DFT results

formula & symmetry & system & method & remark & calculated widest gap near the Fermi level [eV] & calculated gap between filled and empty levels [eV] & expt. \\
\hline
tetradymite-type Sb2SeTe2 & R-3m & Y substituting for Sb, 1 in 14 & r2SCANh & doubtful & 0.862 & 0.862 & undoped Sb2SeTe2 (R-3m): band gap 0.34 eV (296 K, optical transmission) \\
Ag2HgSnSTe3 & Cm & Ge_Sn, site fraction 1/4 & HSE06 & - & 0.455 & 0.455 & - \\